DFT results

| Formula | Symmetry | System | measured | Theory | Result |
|---|---|---|---|---|---|
| LaLuSi2 | Amm2 | - | - | HSE06 | energy of formation -0.78 eV per atom |
| C5H8F4N2O | C2/c | at 1.5 gigapascals | C5H8F4N2O (C2/c): a = 10.33, b = 10.607, c = 6.864 Å (93 K, on the paper's own axes) | r²SCAN+D3(BJ) | lattice constant a 9.792 Å; lattice constant b 10.35 Å; lattice constant c 6.595 Å; density 1.956 g/cm³; mean distance to the nearest neighbour 1.227 Å; shortest distance from C to its first shell of neighbours 1.089 Å |
| MnFeCo4Ga2 | R3m | R3m-ordered, unlike-pair fraction 75% | - | r2SCAN | energy of formation -0.24 eV per atom |
| ErIrSi3 | I4mm | +1.6% uniaxial deformation along [001] | - | PBEsol | density of states within about 0.2 eV of the Fermi level 1.610 states/eV per atom; spin polarisation near the Fermi level -84.96 %; largest spin moment on one atom 2.466 μB; energy relative to the unstrained cell 2.176 meV/atom; uniaxial stress, positive in tension 2.706 GPa |